CoMo2S4 (C2/m): calculated and measured properties

Volume
- calculated, PET-OMat-S (machine-learned potential): 15.27 Å³/atom
- calculated, PET-OMAD-S (machine-learned potential): 14.55 Å³/atom
- calculated, GGA-PBEsol: 14.56 Å³/atom
- calculated, r²SCAN: 15.81 Å³/atom
- calculated, MACE-MPA-0 (machine-learned potential): 15.3 Å³/atom
- calculated, GGA-PBE: 15.23 Å³/atom
- calculated, GFN1-xTB (tight binding): 16.01 Å³/atom
- measured: 15.82 Å³/atom (diffraction)